First-principles data

| formula | symmetry | case | functional | remark | result | expt. |
|---|---|---|---|---|---|---|
| PtCu6Zn | P4/mmm, no. 123 | - | MS-B86bl | - | density of states within about 0.4 eV of the Fermi energy 0.290 states/eV per atom | - |
| LiYbPb | P-6m2, no. 187 | - | r²SCAN+rVV10 | - | atomic volume 24 Å^3/atom | volume 25.42 Å³/atom (293 K, diffraction) |
| MgV5Ru6 | - | (001) film, about 13 Å thick ({110} on the underlying cubic axes), with Fe for the outermost Ru | AM05 | doubtful | electron work function 4.3 eV | - |
| HfTaW2Si2 | Fmm2 | (110) surface, 6.5 Å film | HISS | - | electron work function 4.1 eV | - |
| Cs4KH5 | R-3m | (11-20) surface, 4.3 Å film | HSE | - | theoretical band gap E_g 3.1 eV | - |
| (0 0 1) Sr2NbN3 surface | C2/c, no. 15 | 12.5 Å film | HSE | - | E_vac − E_VBM 4.6 eV | - |
| CoNi2InSb | P-6m2, no. 187 | point defect Hg_In, 1 in 6 | HSE | doubtful: it includes the strain energy of another functional's geometry | substitutional energy -1.2 eV | - |
| cubic Y2O3 | - | vanadium at the yttrium position (site 1 of 2), 1 in 16 | HSE | - | theoretical electronic gap between occupied and empty levels 3.356 eV; total magnetization of the cell 2 μB; largest local magnetic moment (spin contribution) 1.881 μB | - |